Computed values

| compound | symmetry | case | expt. | method | remark | result |
|---|---|---|---|---|---|---|
| Pt$_4$AuNi$_5$ | #123 | spin-polarized, FM | - | HISS | - | magnetic moment 0.73 μB/atom |
| Ir$_8$Cu | #139 | - | - | r2SCAN | - | volume 14.0 Å³/atom |
| Co7Ni2 | P-31m | - | - | PBEsol | - | density of states within about 0.2 eV of the Fermi level 1.016 states/eV per atom; spin polarisation near the Fermi level -70.10 %; shear modulus (Hill average) 119.4 GPa; Young's modulus (Hill average) 307.4 GPa; elastic constant C11 435.1 GPa; elastic constant C12 160.6 GPa |
| V$_4$C$_2$GaSn | #187 | - | - | PBEsol | without LO-TO splitting | highest zone-center phonon 698 cm-1 |
| AgPbTeF | #129 | - | - | r2SCAN | - | bulk modulus 56 GPa |
| CdAl$_2$Te$_4$ | #111 | - | - | HSE06 | - | formation energy -0.59 eV/atom |
| C$_2$H$_{10}$BN | #14 | at 3 GPa | - | LDA | doubtful | electron effective mass 0.77 m_e |
| N | #167 | - | N2 (Pa-3): optical gap 8.5 eV (film, 6 K, VUV absorption) | HSE06+D3(BJ) | - | calculated smallest direct gap 9.460 eV |